Q: What does r²SCAN+rVV10 give for FeGa2O4 in P-3m1?
A: The lowest Γ-point phonon frequency excluding acoustic modes (imaginary reported as negative) is 79.57 cm-1.

Task: estimate the DFT-PBEsol result for monoclinic ScNbO$_4$ in #12.
Answer: ΔE$_f$ -3.14 eV per atom

Q: What does MS2 give for hcp Lu?
A: The average DOS within approximately ±0.2 eV of the Fermi level is 1.664 states/eV per atom and the ⟨v$_F$⟩ is 3.000 10⁵ m/s.

Q: What does DFT-r2SCAN give for orthorhombic YAu in #63 (remark: without LO-TO splitting)?
A: The highest phonon wavenumber at q = 0 (without LO–TO splitting) is 156 cm-1.

Task: estimate the TM result for Al3BN3P in P3m1.
Answer: computed band gap 1.52 eV

Task: estimate the DFT-HSE06 result for tetragonal PbNb$_2$GaSb$_2$ in #115.
Answer: bulk elastic modulus 124 GPa

Q: What does DFT-PBEsol give for trigonal CdZn$_5$Se$_2$Te$_4$ in #156?
A: The volume per atom is 27.0 Å³ per atom.

Q: What does DFT-PBEsol give for Ti6PtAs2 in P-62m?
A: The computed band gap is 0.00 eV.

Task: estimate the DFT-r2SCAN result for rhombohedral LaBi$_4$AgS$_8$ in #160.
Answer: volume per atom 29.0 Å³ per atom

Task: estimate the DFT-r2SCAN result for trigonal Rb$_2$PbCl$_6$ in #164.
Answer: computed band gap 1.56 eV

Experiment gives AgNCO (Cmcm) an optical gap of 4.0 eV (optical).
Q: What does rev-vdW-DF2 give for orthorhombic AgNCO in #63 (remark: doubtful: it relaxed to a cell whose proportions differ from the given one's by over 8%)?
A: The computed band gap is 2.05 eV.

As measured, AlN (wurtzite, P63mc) has a bulk modulus of 220 GPa.
Task: estimate the PET-OMAD-S (machine-learned potential) result for rhombohedral AlN in #160.
Answer: bulk elastic modulus 195 GPa

Q: What does HISS give for trigonal Nb$_2$C in #164 (ε$_{biax}$ = +2.4% in the (10$\bar{1}$0) plane)?
A: The lowest Γ-point phonon frequency excluding acoustic modes (imaginary reported as negative) is 149.0 cm-1.

Q: What does MACE-MPA-0 (machine-learned potential) give for tetragonal Ag$_4$O$_3$ in #141 (remark: without LO-TO splitting)?
A: The highest phonon wavenumber at q = 0 (without LO–TO splitting) is 483 cm-1.

Measurements on unstrained BaWO4 (I41/a) find a static permittivity of 8.4 (powder, microwave permittivity measurement).
Task: estimate the DFT-PBEsol result for scheelite-type BaWO$_4$ (ε$_{biax}$ = -3% in the (001) plane).
Answer: static ε$_r$ 9.7

Q: What does DFT-PBEsol give for NaBeP in P4/nmm?
A: The bulk elastic modulus is 54 GPa.